Calculated properties

| crystal | space group | case | method | remark | result | expt. |
|---|---|---|---|---|---|---|
| Co8NiAg | P3m1, #156 | under biaxial strain of +3% in the (11-20) plane, other dimensions fixed | SevenNet-0 (machine-learned potential) | - | energy difference ΔE with respect to the unstrained lattice 24.81 meV/atom; half-trace of the in-plane stress tensor (compression negative) 10.51 GPa | - |
| ordered Ta0.5Nb0.5Te2 | R3m, #160 | - | r2SCAN+D3(BJ) | - | calculated band gap 0.00 eV | - |
| NbSn2 | I4/mmm | - | GGA-PBEsol | - | V/N 20.3 Å^3/atom | NbSn2 (Fddd): volume 22.12 Å³/atom (diffraction) |
| PdSeBr | C2/m, #12 | - | r2SCAN+rVV10 | - | V/N 24.2 Å^3/atom | - |
| CdSnS | P3m1 | - | HSE | - | calculated band gap 0.00 eV | - |
| IrRh6Cd | P4/mmm, #123 | - | GGA-PBEsol | doubtful: the average over energy may be far from the value at the Fermi level itself, and can even change the other way | mean density of states in a window of roughly ±0.2 eV centred on EF 1.058 states/eV per atom | - |
| NbCr2Se5S | Cm, #8 | under uniaxial strain of +1% in the [010] direction | rev-vdW-DF2 | - | unit-cell parameter a 13.17 Å; cell length b 3.505 Å; c 8.217 Å; crystallographic density Dx 5.706 g/cc; mean nearest-neighbor separation 2.447 Å; shortest center-to-vertex distance in the Se coordination polyhedron 2.465 Å | - |
| Nb7Sn | I4/mmm | - | MS1 | - | ΔEf -0.08 eV/atom | - |
| Rb2ZnGeSe4 | I-42m, #121 | - | HSE | - | unit-cell parameter a 8.359 Å; c 6.659 Å; crystallographic density Dx 4.460 g/cc; mean nearest-neighbor separation 2.634 Å | - |
| Ti4RuPd | P4/mmm, #123 | - | GGA-PBEsol | - | mean density of states in a window of roughly ±0.2 eV centred on EF 0.673 states/eV per atom | - |
| B1 chromium monocarbide | - | under biaxial strain of -2% in the (001) plane | GGA-PBEsol | - | V/N 8.0 Å^3/atom | - |
| Ta2PdSb3 | P-4m2 | on the lattice of Hf2PdSb3 | r²SCAN | - | mean nearest-neighbor separation 2.907 Å; mean distance d_avg of the 9 nearest atoms from the Ta site 2.980 Å | - |
| Hf4FeZn | P4/mmm, #123 | - | MACE-MPA-0 (machine-learned potential) | - | compression modulus 114 GPa | - |
| LaSc3Co4Ge2Si2 | I4mm | -2% biaxial strain in the (001) plane | r²SCAN | - | energy difference ΔE with respect to the unstrained lattice 7.456 meV/atom; half-trace of the in-plane stress tensor (compression negative) -3.947 GPa | - |
| MnFe2SiGe | Pmm2, #25 | - | GGA-PBEsol | - | ΔEf -0.25 eV/atom | - |
| CdSnZn2Te4 | Aem2 | - | r²SCAN | - | harmonic mean of the directional hole effective masses 0.461 m_0 | - |
| MgSc2ZrO6 | R3 | - | HSE | - | electron band mass 1.84 m_0 | - |
| MoMnFeZn | F-43m, #216 | - | r²SCAN | doubtful | V/N 13.8 Å^3/atom | - |
| RuIrO4 | Pmn21, #31 | under biaxial strain of +1.2% in the (001) plane | r²SCAN | - | energy difference ΔE with respect to the unstrained lattice 3.076 meV/atom; half-trace of the in-plane stress tensor (compression negative) 3.943 GPa | - |
| K2Sb2Fe2O7 | P-3m1 | - | PBE+U | - | largest on-site spin moment 4.180 Bohr magnetons | - |
| Hf3Ru4N7 | C2/m, #12 | - | vdW-DF2 | - | mean density of states in a window of roughly ±0.4 eV centred on EF 0.581 states/eV per atom | - |
| Zr3Ga3Al2 | Pmmm, #47 | - | GGA-PBEsol | - | compression modulus 108 GPa | - |
| MgSnSi2O7 | C2, #5 | - | mBJ | - | electron band mass 0.56 m_0 | - |
| Li2PdBr6 | R-3 | - | HSE06+D3(BJ) | - | V/N 23.4 Å^3/atom | - |